According to DFT-r2SCAN, hexagonal Cu2Pt3Ba (P6/mmm) has a cell volume per atom of 18 Å³/atom.

According to DFT-r2SCAN, orthorhombic GaSmSb2 (C2221) has a cell volume per atom of 26 Å³/atom. Measurements on GaSmSb2 (C2221) find a volume of 25.77 Å³/atom (295 K, diffraction).